- Si4CSn3 [#160], at 1 GPa: r2SCAN volume per atom 22.7 Å^3/atom
- Cu2InGaO4 [P-6m2]: AM05 volume per atom 12.4 Å^3/atom
- Mo2HfN2 [#71]: optB88-vdW volume per atom 12.1 Å^3/atom
- Hg4ZnMgSe6 [#8]: PBEsol volume per atom 27.3 Å^3/atom
- Pd5Co [#65]: PBEsol volume per atom 14.0 Å^3/atom
- ordered Al2Te1.5S1.5 [#8]: vdW-DF-C09 volume per atom 27.2 Å^3/atom
- CrMn3Y2Si4 [#115]: PBEsol volume per atom 15.2 Å^3/atom
- Ga7P2As3Sb2 [#8], at 1 GPa: PET-MAD-S 1.6+D3(BJ) (machine-learned potential) volume per atom 22.9 Å^3/atom
- double perovskite Ba2YSbO6 [Fm-3m]: r2SCAN volume per atom 15.0 Å^3/atom
- Ir2CrGe [#225]: TM volume per atom 13.9 Å^3/atom
- C14H18Ag2Cl4N2 [C2/m], +3% biaxial strain in the (001) plane: rVV10 volume per atom 11.6 Å^3/atom
- MnB (manganese monoboride) [#63], +1% biaxial strain in the (001) plane: r2SCAN (remark: doubtful) volume per atom 8.5 Å^3/atom [expt.: unstrained MnB (Pnma): volume 8.58 Å³/atom (diffraction)]
- Sn4CuAu2 [#12]: PET-OMAD-S (machine-learned potential) volume per atom 22.1 Å^3/atom
- Ni6FeMn [#123], at 4 GPa: MACE-MPA-0 (machine-learned potential) volume per atom 11.1 Å^3/atom
- SnSi3 [P-4m2]: r2SCAN volume per atom 23.4 Å^3/atom
- C6H3I2NO3 [#2]: r2SCAN+D3(BJ) volume per atom 14.4 Å^3/atom [expt.: volume 14.42 Å³/atom (120 K, diffraction)]